## Cu1 Ru1 Sc2 (space group Fm$\bar{3}$m, No. 225)
r2SCAN meta-GGA results
cell volume per atom: 17 A^3/atom

## Nb5Rh (space group P63/mmc)
DFT (PBE) results
cell volume per atom: 18 A^3/atom

## B1 H6 In1 K2 (space group P2$_{1}$/m, No. 11)
r2SCAN meta-GGA results
cell volume per atom: 17 A^3/atom

## CrWO4 (space group I41md)
r2SCAN meta-GGA results
cell volume per atom: 11 A^3/atom

## Cr2 Cs1 F6 (space group I4$_{1}$/amd, No. 141)
r²SCAN+U results
cell volume per atom: 16 A^3/atom

## Cl6 Cs1 Pa1 (space group P$\bar{3}$1c, No. 163)
r²SCAN+rVV10 results
cell volume per atom: 34 A^3/atom

## Ba2 Bi1 I1 O3 (space group P2$_{1}$, No. 4)
r²SCAN+rVV10 results
cell volume per atom: 24 A^3/atom

## As2 K2 Ni1 (space group Cmcm, No. 63)
r2SCAN meta-GGA results
cell volume per atom: 26 A^3/atom
measured: volume 26.32 Å³/atom (diffraction)

## Cl2 I1 La2 (space group C2/m, No. 12)
r²SCAN+rVV10 results
cell volume per atom: 33 A^3/atom

## Ca$_{3}$Sc$_{2}$Ge$_{3}$O$_{12}$ garnet
r2SCAN meta-GGA results
cell volume per atom: 12 A^3/atom
measured: volume 12.24 Å³/atom (diffraction)

## B4 Gd1 Ni1 (space group Cmmm, No. 65)
r2SCAN meta-GGA results
cell volume per atom: 10 A^3/atom

## Bi1 Na1 Zn1 (space group P4/nmm, No. 129)
r2SCAN meta-GGA results
cell volume per atom: 26 A^3/atom

## Bi1 Ca1 K1 (space group P4/nmm, No. 129)
HSEsol results
cell volume per atom: 40 A^3/atom

## Y4GaSb (space group I4mm)
r2SCAN meta-GGA results
cell volume per atom: 28 A^3/atom

## B2 Eu1 Ga2 O7 (space group C2, No. 5)
r2SCAN meta-GGA results
cell volume per atom: 14 A^3/atom

## Mg3 P2 Sn1 Te2 (space group P$\bar{4}$m2, No. 115)
r2SCAN meta-GGA results
cell volume per atom: 29 A^3/atom

## As1 At3 Cd3 (space group P3m1, No. 156)
r²SCAN+rVV10 results
cell volume per atom: 36 A^3/atom

## Ag2TeI4 (space group P42/mnm)
r2SCAN meta-GGA results
cell volume per atom: 43 A^3/atom

## As1 Cu1 Yb1 (space group P6$_{3}$/mmc, No. 194), ISPIN = 1
r2SCAN meta-GGA results
cell volume per atom: 19 A^3/atom

## Ba2 Cl2 Pd1 (space group P$\bar{3}$m1, No. 164)
DFT (PBE) results
cell volume per atom: 35 A^3/atom

## Li1 O3 W1 (space group Cc, No. 9)
r²SCAN+U results
cell volume per atom: 10 A^3/atom

## Mo1 Te4 W1 (space group P$\bar{6}$m2, No. 187)
r²SCAN+rVV10 results
cell volume per atom: 26 A^3/atom

## Au1 Cu4 Gd1 (space group F$\bar{4}$3m, No. 216)
r2SCAN meta-GGA results
cell volume per atom: 15 A^3/atom

## KRh3Pb2 (space group P6/mmm)
r2SCAN meta-GGA results
cell volume per atom: 22 A^3/atom